Calculated properties

HSE run on fergusonite YTaO₄ in C2/c, +3% uniaxial strain along [100] (remark: without LO-TO splitting) finished: highest zone-center phonon frequency = 821 cm⁻¹ [experiment: unstrained YTaO4 (C2/c): highest zone-centre phonon = 825 cm⁻¹ (powder, Raman at room temperature)]